{"compound": "NaNCO", "space_group": "R3m, #160", "method": "DFT-PBEsol", "conduction-band effective mass [m₀]": 0.65}
{"compound": "marcasite-type FeSe2", "space_group": "Pnnm, #58", "system": "+2.4% equibiaxial strain in (100)", "method": "WC", "atomic volume [Å³ per atom]": 16.5, "experiment": "unstrained FeSe2 (Pnnm): volume = 16.48 Å³/atom (50 K, diffraction)"}
{"compound": "tetragonal PbTiO3", "system": "+1.6% equibiaxial strain in (001)", "method": "GW (G0W0 from PBE)", "theoretical band gap [eV]": 3.39}
{"compound": "2H-SiGe", "system": "-1.6% equibiaxial strain in (0001)", "method": "DFT-r2SCAN", "direction-averaged hole mass m_h (harmonic mean) [m₀]": 0.195, "total energy per atom referenced to zero strain [meV per atom]": 7.891, "average in-plane stress (tensile positive) [GPa]": -3.691}
{"compound": "L10 TiAl", "system": "+3% equibiaxial strain in (001)", "method": "DFT (LDA)", "atomic volume [Å³ per atom]": 15.7}
{"compound": "CoAl", "space_group": "P4/mmm, #123", "system": "at the lattice parameters of TaAl", "method": "DFT-r2SCAN", "density of states N(E) averaged over approximately E_F ± 0.2 eV [states/eV per atom]": 0.371, "average band velocity magnitude at E_F [10⁵ m/s]": 6.036, "spin polarization around the Fermi energy [%]": -4.61, "highest spin magnetic moment among all atomic sites [μB]": 1.885}
{"compound": "NbWCo6", "space_group": "P-6m2, #187", "method": "DFT-PBEsol", "remark": "without LO-TO splitting", "highest optical phonon frequency at Γ [cm^-1]": 312}
{"compound": "Ge3Si", "space_group": "P3m1, #156", "system": "-1.5% equibiaxial strain in (0001)", "method": "DFT-PBE", "theoretical minimum direct energy gap [eV]": 0.305}
{"compound": "rorisite (CaFCl)", "space_group": "P4/nmm", "system": "at 4 GPa", "method": "DFT-PBEsol", "remark": "without LO-TO splitting", "highest optical phonon frequency at Γ [cm^-1]": 360}
{"compound": "Ti3Ni2", "space_group": "P-3m1, #164", "system": "at the lattice parameters of Al3Ni2", "method": "DFT-PBE", "net spin moment [Bohr magnetons per atom]": 0.34}
{"compound": "α-Mg3Sb2", "system": "pressurized to 1 GPa", "method": "revPBE", "atomic volume [Å³ per atom]": 27.0, "experiment": "Mg3Sb2 (P-3m1) at ambient pressure: volume = 26.18 Å³/atom (diffraction)"}
{"compound": "Ta3HfC4", "space_group": "I4/mmm, #139", "method": "DFT-r2SCAN", "bulk modulus B [GPa]": 317}
{"compound": "wurtzite CdS", "system": "(0001) biaxial strain, ε_∥ = +1.5%, ε_⊥ = 0", "method": "DFT-PBE", "theoretical band gap [eV]": 1.03, "experiment": "unstrained CdS (P63mc): band gap = 2.58 eV (at 1.3 K)"}
{"compound": "iodargyrite (AgI)", "method": "DFT-PBEsol", "atomic volume [Å³ per atom]": 33.5, "experiment": "volume = 34.03 Å³/atom (diffraction)"}
{"compound": "YScGaN3", "space_group": "P3m1", "method": "PET-MAD-S 1.6 (machine-learned potential)", "elastic stiffness constant C44 [GPa]": 84.25, "Hill-averaged Poisson ratio": 0.307, "isotropic aggregate V_P [km s⁻¹]": 7.166, "v_t (polycrystal) [km s⁻¹]": 3.780, "Θ_D (elastic) [K]": 554.0}
{"compound": "hexagonal WC", "space_group": "P-6m2, #187", "method": "PET-OMAD-S (machine-learned potential)", "elastic stiffness constant C44 [GPa]": 271.4, "Hill-averaged Poisson ratio": 0.218, "isotropic aggregate V_P [km s⁻¹]": 6.717, "v_t (polycrystal) [km s⁻¹]": 4.036, "Θ_D (elastic) [K]": 610.5, "experiment": "C44 = 328 GPa (single crystal), Poisson's ratio = 0.22 (hexagonal), longitudinal speed of sound = 6655 m/s, transverse speed of sound = 3980 m/s, or 3.98 km/s, Debye temperature = 493 K (hexagonal, calorimetric, computed per mole of metal atoms, not per mole of all atoms, low-temperature specific heat)"}